Computed values

trigonal AsO₆PbSb [P312, no. 149]
functional: DFT-PBE
volume: 14 Å³/atom

rocksalt AgCl
functional: MACE-MPA-0 (machine-learned potential)
volume: 22 Å³/atom
experiment: volume 21.33 Å³/atom (diffraction)

rhombohedral NiO [R3̄m, no. 166], under uniaxial strain of +2.4% in the [0001] direction
functional: DFT-PBEsol
volume: 9 Å³/atom
experiment: unstrained NiO (Fm-3m): volume 9.12 Å³/atom (diffraction)

orthorhombic ordered Zr₀.₂₅Ti₀.₇₅Si₂ [Amm2, no. 38]
functional: PET-MAD-S 1.6 (machine-learned potential)
volume: 15 Å³/atom

cubic Ba₂IrO₆Sr [Fm3̄m, no. 225]
functional: DFT-PBEsol
remark: not the ground state
volume: 15 Å³/atom
experiment: Ba2IrO6Sr (R-3m): volume 15.63 Å³/atom (298 K, diffraction)

TaLiS2 [P63/mmc]
functional: DFT-PBEsol
volume: 18 Å³/atom

hexagonal PbTaTe₃ [P6₃/mmc, no. 194], P = 2 GPa
functional: DFT-PBEsol
volume: 28 Å³/atom

monoclinic Hg₂MgSe₆Zn₃ [Cc, no. 9]
functional: PET-MAD-S 1.6 (machine-learned potential)
volume: 25 Å³/atom

orthorhombic CoGdNi₄ [Cmmm, no. 65], under uniaxial strain of +0.5% in the [100] direction
functional: PET-OMat-S (machine-learned potential)
volume: 14 Å³/atom

trigonal Se₂V [P3̄m1, no. 164]
functional: rev-vdW-DF2
remark: not the ground state
volume: 20 Å³/atom

orthorhombic Li₄OS₃Zr [Cmc2₁, no. 36], under uniaxial strain of -0.8% in the [100] direction
functional: DFT-PBE
volume: 18 Å³/atom

trigonal Al₃AsSb₂ [P3m1, no. 156]
functional: DFT (LDA)
volume: 26 Å³/atom

rhombohedral CoMnO₆Sn₂ [R3, no. 146], biaxial ε∥ = -1.5%, (0001) plane
functional: CHGNet 0.3.0 (machine-learned potential)
remark: not the ground state
volume: 12 Å³/atom

trigonal ordered Cd₀.₂₅Zn₀.₇₅O [P3m1, no. 156], under uniaxial strain of +4.5% in the [0001] direction
functional: DFT-PBEsol
volume: 13 Å³/atom

rhombohedral AlAuClSb [R3m, no. 160], P = 1.5 GPa
functional: PET-OMat-S (machine-learned potential)
volume: 24 Å³/atom

Cr2CoGa [Fm-3m], at 6 GPa
functional: RPBE
volume: 13 Å³/atom

HfSn3O8 [P-4m2]
functional: SevenNet-0 (machine-learned potential)
volume: 12 Å³/atom

cubic BrNa [Pm3̄m, no. 221]
functional: PET-MAD-S 1.6 (machine-learned potential)
volume: 25 Å³/atom
experiment: BrNa (Fm-3m): volume 26.65 Å³/atom (305 K, diffraction)

hexagonal CaCu₅ [P6/mmm, no. 191], biaxial ε∥ = -0.5%, (112̄0) plane
functional: DFT-PBEsol
volume: 14 Å³/atom

monoclinic PdSi₄Ti₂Zr [Pm, no. 6]
functional: PET-OMat-S (machine-learned potential)
volume: 16 Å³/atom

LaThRu6B4 [P6/mmm], -3% biaxial strain in the (10-10) plane
functional: DFT-r2SCAN
volume: 13 Å³/atom

orthorhombic FeO₄Ta [Cmmm, no. 65]
functional: DFT-PBEsol
remark: not the ground state
volume: 11 Å³/atom

monoclinic As₄CaMgZn₄ [P2/m, no. 10]
functional: LDA+U
volume: 19 Å³/atom

orthorhombic SiTi [Cmmm, no. 65], under uniaxial strain of +1% in the [010] direction
functional: DFT-PBE
volume: 15 Å³/atom

monoclinic BInN₈Sc₂Y₄ [Pm, no. 6]
functional: PET-OMat-S (machine-learned potential)
volume: 14 Å³/atom

Y2Si2O7 [P21/m], -1% uniaxial strain along [100]
functional: DFT-PBEsol
volume: 13 Å³/atom
experiment: unstrained Y2Si2O7 (P21/m): volume 12.79 Å³/atom (diffraction)

rhombohedral Al₄Ni₃Pt [R3, no. 146]
functional: DFT-PBEsol
volume: 13 Å³/atom

orthorhombic ordered SnS₀.₁₂₅Te₀.₈₇₅ [Pmmm, no. 47], biaxial ε∥ = -2%, (100) plane
functional: DFT-PBEsol
volume: 29 Å³/atom

tetragonal Cl₆Cs₂PbSn [P4/m, no. 83], under uniaxial strain of -1% in the [110] direction
functional: DFT-PBE
volume: 36 Å³/atom

B1 FLi
functional: PBEsol+D3
volume: 8 Å³/atom
experiment: volume 8.17 Å³/atom (diffraction)

Nb3MoRu4 [Pmmm], at 10 GPa
functional: DFT-PBEsol
volume: 15 Å³/atom

Zn3Pt3Si2 [Pmmm]
functional: MACE-MPA-0 (machine-learned potential)
volume: 14 Å³/atom